When the Cd<sub>2</sub>Ba<sub>3</sub>As<sub>4</sub>(010) surface (space group C2/m) (4.7 Å thick film) is calculated with DFT-PBE, the surface energy γ is 0.57 J/m2. When the point defect Zn<sub>Tl</sub> (site 5 of 5) in Tl<sub>5</sub>CdLi<sub>6</sub> (space group P3m1) (substitution level 1/15) is calculated with DFT-PBEsol, the substitutional energy is 0.38 eV. When Zn<sub>5</sub>S<sub>2</sub>SeTe<sub>2</sub> (space group Imm2) is calculated with Stillinger-Weber (force field) (remark: without LO-TO splitting), the maximum zone-center phonon frequency (no LO-TO splitting) is 437 cm⁻¹. When the ZrHfN<sub>2</sub>(110) surface (space group P4/mmm) (9.1 Å thick film) is calculated with LDA (VWN), the DOS within ~0.2 eV of E<sub>F</sub> is 0.417 states/eV per atom. We ran DFT-PBEsol on a neutral As vacancy defect in EuFe2As2 (europium iron arsenide) (space group I4/mmm, tetragonal) (cell size N_atoms = 25) (remark: doubtful) and found that its mean radial shift ⟨Δr⟩ of the defect's first neighbours (negative if inward) is -0.246 angstrom and its largest displacement of a host atom is 0.252 angstrom. When defect chalcopyrite In<sub>2</sub>ZnSe<sub>4</sub> (+0.75% biaxial strain in the (001) plane) is calculated with r²SCAN+D3(BJ), the calculated maximum gap around the Fermi energy is 1.525 eV and the calculated energy separation between the highest filled and lowest empty states is 1.525 eV. As measured, unstrained In2ZnSe4 (I-4) has a band gap of 1.82 eV. We ran PBE+U+D3(BJ) on Cu3In2AlO6 (space group C2/m) and found that its atomic volume is 12.7 Å³ per atom. We ran SevenNet-l3i5 (machine-learned potential) on the anatase IrO<sub>2</sub>(110) surface (5.5 Å thick film) and found that its surface energy γ is 1.12 J/m2.